At the DFT-LDA level, ζ′-Au5Sn shows a formation enthalpy of -0.1 eV atom⁻¹. In the lab, it shows a formation enthalpy of -34.8 kJ/mol (ζ′, hcp).
According to DFT-LDA, SrTaNb2O6 (space group Amm2, no. 38) has a formation enthalpy of -2.7 eV atom⁻¹.
According to PBE+U, RbScCo2F10 (space group Pmma, no. 51) has a formation enthalpy of -2.9 eV atom⁻¹.
According to PET-OMat-S (machine-learned potential), ZnHgSSe (space group R3m) has a formation enthalpy of -0.4 eV atom⁻¹.
According to AM05, CuPt7 (space group Fm-3m, no. 225) has a formation enthalpy of -0.1 eV atom⁻¹.
According to PET-MAD-S 1.6 (machine-learned potential), WMo5N6 (space group C2/m, no. 12) has a formation enthalpy of -0.5 eV atom⁻¹.
According to DFT (PBEsol), Co2Cu2InAl (space group P-6m2) (remark: doubtful: it includes the strain energy of another functional's geometry) has a formation enthalpy of 0.1 eV atom⁻¹.
According to LAK, Zr4AlN3 (space group P6_3/mmc, no. 194) (remark: doubtful: it includes the strain energy of another functional's geometry) has a formation enthalpy of -1.5 eV atom⁻¹.
According to PET-OMat-S (machine-learned potential), TiAl (space group P4/nmm, no. 129) has a formation enthalpy of -0.2 eV atom⁻¹. Measurements on TiAl (P4/mmm) find a formation enthalpy of -72.7 kJ/mol, or -0.377 eV per atom.
According to PET-OMat-S (machine-learned potential), ScGa2Al3N6 (space group Cm, no. 8) has a formation enthalpy of -1.1 eV atom⁻¹.
At the DFT (PBE) level, LiCuPO4 (space group R-3, no. 148) (remark: not the ground state) shows a formation enthalpy of -1.7 eV atom⁻¹.
According to DFT-LDA, Bi4S3Te3 (space group C2/m) has a formation enthalpy of -0.2 eV atom⁻¹.
At the SevenNet-0 (machine-learned potential) level, Ge3Si3N8 (space group Cc, no. 9) shows a formation enthalpy of -0.6 eV atom⁻¹.
At the DFT (PBE) level, Sr3W2O9 (space group R-3c, no. 167) (remark: doubtful: it includes the strain energy of another functional's geometry) shows a formation enthalpy of -2.6 eV atom⁻¹.
According to PBEsol+D3(BJ), RbKO (space group P4/nmm) (remark: doubtful: it includes the strain energy of another functional's geometry) has a formation enthalpy of -1.1 eV atom⁻¹.
At the DFT (PBEsol) level, Al3InN4 (space group Pm-3m, no. 221) shows a formation enthalpy of -0.8 eV atom⁻¹.